SCAN run on Nb₃Sn [Pm3̄n], at the lattice parameters of Nb₃Ge finished: calculated band gap Eg = 0.0 eV; vs expt.: unstrained Nb3Sn (A15, Pm-3n): band gap 0 eV (a metal, no gap)
CHGNet 0.3.0 (machine-learned potential) run on Co₄Fe₇Ni₃ [P4/mmm] finished: atomic volume = 11 A^3/atom
hybrid DFT (HSE06) run on YTaO4 [Cmmm], on the lattice of ScTaO4 finished: calculated minimum direct energy gap = 4.204 eV; vs expt.: unstrained YTaO4 (C2/c): optical gap 5.0 eV (single crystal, absorption edge from Tauc plots of polarized transmittance)
vdW-DF-cx run on Mg2AsBr [R3m], at 8 GPa finished: calculated minimum direct energy gap = 0.395 eV
SCAN run on GeO₄Ti [P6₃] (remark: doubtful) finished: electron effective mass m* = 3.62 m_e
DFT (PBEsol) run on Ga [Fm-3m] finished: DOS within ~0.2 eV of EF = 0.421 states/eV per atom
DFT (PBE) run on KO₆ScSn₂ [Amm2], at the lattice parameters of KScTi₂O₆ finished: electron effective mass m* = 0.27 m_e
DFT (PBE) run on wurtzite CdO [P63mc], +2% biaxial strain in the (11-20) plane finished: atomic volume = 17 A^3/atom; vs expt.: unstrained CdO (Fm-3m): volume 12.94 Å³/atom (diffraction)
GW (G0W0 from PBE) run on Ca3P2 [P-3m1], +2% uniaxial strain along [11-20], other dimensions held finished: calculated band gap Eg = 1.9 eV
DFT (PBE) run on Sc3Fe2CoSn3 [P-62m] finished: magnetic moment per atom = 0.3 μ_B/atom
SevenNet-0+D3(BJ) (machine-learned potential) run on Ga₂InO₆Sc [P3̄m1] finished: atomic volume = 11 A^3/atom
DFT (r2SCAN) run on L12 Rh₃Ti finished: DOS within ~0.2 eV of EF = 0.831 states/eV per atom, average vF = 4.317 10⁵ m/s
DFT (r2SCAN) run on TiTaC [P3m1] (remark: without LO-TO splitting) finished: highest-frequency Γ mode without LO–TO splitting = 626 1/cm
MACE-MPA-0 (machine-learned potential) run on AuPdTa₂ [Pmmm] finished: formation energy from the elements = -0.2 eV/atom
PW91 run on RhRu₃ [Pm3̄m] finished: DOS within ~0.2 eV of EF = 0.952 states/eV per atom, average vF = 6.304 10⁵ m/s
HSE06@PBE run on Cs2PdI2F4 [C2/m], +2.4% biaxial strain in the (010) plane, other dimensions held finished: calculated band gap Eg = 1.5 eV